Formula  Symmetry  Case  Theory  Remark  Result  observed
MoW3Se3Te5  Cm  neutral V(Te) center (site 2 of 5), supercell of 24 atoms  optB88-vdW  -  calculated widest gap in the density of states around E_F 0.325 eV; calculated energy of the lowest unoccupied state relative to the highest occupied state 0.325 eV  -
Cs2AgInCl6  I4/mmm  -  GGA-PBEsol  -  calculated widest gap in the density of states around E_F 0.786 eV; calculated energy of the lowest unoccupied state relative to the highest occupied state 0.786 eV  -
delafossite CuInO2  R-3m  Se substituting for In, 1 in 7  HSE06 hybrid DFT  -  calculated widest gap in the density of states around E_F 1.907 eV; calculated energy of the lowest unoccupied state relative to the highest occupied state 0.000 eV  -
Al2GaB3N6  Pm  neutral Ga(Al) center (site 2 of 2), supercell of 24 atoms  r2SCANh  -  calculated widest gap in the density of states around E_F 4.318 eV; calculated energy of the lowest unoccupied state relative to the highest occupied state 4.318 eV  -
Sn4TiS10  P-3m1  -  rVV10  -  calculated widest gap in the density of states around E_F 0.432 eV; calculated energy of the lowest unoccupied state relative to the highest occupied state 0.432 eV  -
Cd3HgS4  P-43m  Al substituting for Hg, 1 in 4  HSE06 hybrid DFT  -  calculated widest gap in the density of states around E_F 1.667 eV; calculated energy of the lowest unoccupied state relative to the highest occupied state 0.000 eV  -
MgCdZn4S6  P3m1  neutral S vacancy (site 3 of 6), 36-atom cell  GGA-PBEsol  -  calculated widest gap in the density of states around E_F 1.629 eV; calculated energy of the lowest unoccupied state relative to the highest occupied state 1.629 eV  -
PtSn2Se6  P-31m  neutral F(i) center, supercell of 27 atoms  SOGGA  -  calculated widest gap in the density of states around E_F 0.378 eV; calculated energy of the lowest unoccupied state relative to the highest occupied state 0.000 eV  -
corundum-type indium sesquioxide  -  Na(In) center, 1 in every 16 substituted  HSE06 hybrid DFT  -  calculated widest gap in the density of states around E_F 1.798 eV; calculated energy of the lowest unoccupied state relative to the highest occupied state 0.441 eV; total spin moment m_s of the cell 2 μB; largest atomic spin magnetic moment 0.283 μB  undoped In2O3 (corundum type, R-3c): band gap 3.0 eV (approximate)
GaIrFeTi  F-43m  -  HISS  -  calculated widest gap in the density of states around E_F 1.914 eV; calculated energy of the lowest unoccupied state relative to the highest occupied state 1.914 eV  -
hexagonal gallium sesquisulfide  -  -  DFT-LDA  -  calculated widest gap in the density of states around E_F 1.495 eV; calculated energy of the lowest unoccupied state relative to the highest occupied state 1.495 eV  Ga2S3 (α): optical gap 3.42 eV (77 K)
Ga2Na2O2SSe  Pm  Pb(Na) center (4-fold site), 1 in every 8 substituted  r2SCAN+rVV10  -  calculated widest gap in the density of states around E_F 1.769 eV; calculated energy of the lowest unoccupied state relative to the highest occupied state 0.569 eV  -
chalcopyrite silver aluminum disulfide  I-42d  Sb(Ag) center, 1 in every 10 substituted  r2SCAN+D3(BJ)-ATM  -  calculated widest gap in the density of states around E_F 1.243 eV; calculated energy of the lowest unoccupied state relative to the highest occupied state 1.243 eV  undoped AgAlS2 (I-42d): band gap 3.13 eV (single crystal, room-temperature gap)
PbCsCl2Br  Cmmm  Tl(Pb) center, 1 in every 6 substituted  GGA-PBEsol  -  calculated widest gap in the density of states around E_F 1.454 eV; calculated energy of the lowest unoccupied state relative to the highest occupied state 0.000 eV  undoped PbCsCl2Br (alloy, Pnma): band gap 2.88 eV
Y2NCl3  Pbcn  S substituting for Cl (3-fold site), 1 in 12  RS-DDH  -  calculated widest gap in the density of states around E_F 2.859 eV; calculated energy of the lowest unoccupied state relative to the highest occupied state 2.300 eV; total spin moment m_s of the cell 1 μB; largest atomic spin magnetic moment 0.518 μB  -
Ba3V2O8  R-3m  P substituting for O (5-fold site), 12.5% P  vdW-DF-C09  -  calculated widest gap in the density of states around E_F 1.581 eV; calculated energy of the lowest unoccupied state relative to the highest occupied state 0.000 eV  undoped Ba3V2O8 (R-3m): band gap 3.57 eV (powder, UV-vis diffuse reflectance)
InRbCs2I4  P2/m  Te(I) center (next to 3 Cs, 1 In and 2 Rb), 1 in every 16 substituted  r2SCAN+rVV10  -  calculated widest gap in the density of states around E_F 1.768 eV; calculated energy of the lowest unoccupied state relative to the highest occupied state 0.917 eV  -
CuBa2O2F  R-3m  neutral V(Ba) center, supercell of 42 atoms  r2SCAN meta-GGA  -  calculated widest gap in the density of states around E_F 2.647 eV; calculated energy of the lowest unoccupied state relative to the highest occupied state 0.000 eV  -
Hg3BeTe4  Amm2  Au(Hg) center (site 2 of 2), 1 in every 12 substituted  HSE06 hybrid DFT  -  calculated widest gap in the density of states around E_F 0.456 eV; calculated energy of the lowest unoccupied state relative to the highest occupied state 0.000 eV  -
CdPb5Se3Te3  P3m1  -  HSE06 hybrid DFT  -  calculated widest gap in the density of states around E_F 0.977 eV; calculated energy of the lowest unoccupied state relative to the highest occupied state 0.977 eV  -
K5CoSeO2  P4/mmm  -  DSH  doubtful  calculated widest gap in the density of states around E_F 1.641 eV  -
MgHg3Te4  I-42m  -  HISS  -  calculated widest gap in the density of states around E_F 1.105 eV; calculated energy of the lowest unoccupied state relative to the highest occupied state 1.105 eV  -
SrCaTi2O6  I-42m  neutral Ca vacancy, 40-atom cell  GGA-PBEsol  -  calculated widest gap in the density of states around E_F 2.184 eV; calculated energy of the lowest unoccupied state relative to the highest occupied state 0.000 eV  -
TiLi2TeO6  R3  -  HSE06 hybrid DFT  -  calculated widest gap in the density of states around E_F 4.034 eV; calculated energy of the lowest unoccupied state relative to the highest occupied state 4.034 eV  TiLi2TeO6 (Pnn2): band gap 3.67 eV